DFT results

crystal; symmetry; case; functional; remark; result; observed
InB4PSb4; I-4, tetragonal; -; DFT-PBEsol; -; "directional harmonic mean hole mass ⟨1/mh*⟩⁻¹ 0.236 m0; Voigt–Reuss–Hill shear modulus 68.51 GPa; Hill-averaged Young's modulus 165.5 GPa; stiffness matrix element C11 171.8 GPa; stiffness matrix element C12 51.70 GPa"; -
V5Sn; Cmmm, orthorhombic; -; r2SCAN+SOC; -; cell volume per atom 14 Å³ per atom; -
AlInGa2Sb3As; Cm, monoclinic; -; DFT-PBEsol; without LO-TO splitting; top zone-centre optical mode 334 cm⁻¹; -
YBaCuFeO5; P4mm; -; DFT-r2SCAN; not the ground state; cell volume per atom 13 Å³ per atom; -
VNi; Pm-3m, cubic; -; BLYP; -; cell volume per atom 13 Å³ per atom; -
Zr3Ti2Zn; P4/mmm, tetragonal; -; DFT-HSE06; -; density of electronic states g(E) within roughly 0.2 eV on either side of the Fermi level 0.929 states/eV per atom; -
W6Al2GaC3; Cm; -; DFT-r2SCAN; -; cell volume per atom 13 Å³ per atom; -
CdGaSn2; P4/mmm, tetragonal; -; DFT-PBEsol; -; cell volume per atom 23 Å³ per atom; -
BaSnS2; Pm, monoclinic; -; DFT-HSE06; -; cell volume per atom 28 Å³ per atom; BaSnS2 (P21/c): volume = 28.57 Å³/atom (diffraction)
FrCsAgInCl6; F-43m, cubic; -; DFT-HSE06; -; theoretical bandgap 2.4 eV; -
HgInCl; F-43m, cubic; -; DFT-r2SCAN; -; directional harmonic mean hole mass ⟨1/mh*⟩⁻¹ 0.151 m0; -
In3GaSe3S; Cm, monoclinic; +1.5% uniaxial strain along [001], other dimensions held; HISS; -; theoretical bandgap 1.6 eV; -
CdAs2; I4122; -1% biaxial strain in the (001) plane; DFT (LDA); -; cell volume per atom 24 Å³ per atom; -
Cd5S3Se2; I-4m2; -; DFT-r2SCAN; -; "density ρ 5.072 g/cc; average nearest-neighbor distance 2.581 Å; unit cell dimension a 4.233 Å; unit cell dimension c 29.82 Å; average of the 4 shortest interatomic distances from the Cd site 2.590 Å"; -
scheelite-type LuAsO4; -; -; MACE-MPA-0 (machine-learned potential); -; formation energy per atom -2.5 eV/atom; -
LiFeCl4; Cmmm, orthorhombic; -; DFT-HSE06; -; formation energy per atom -1.3 eV/atom; -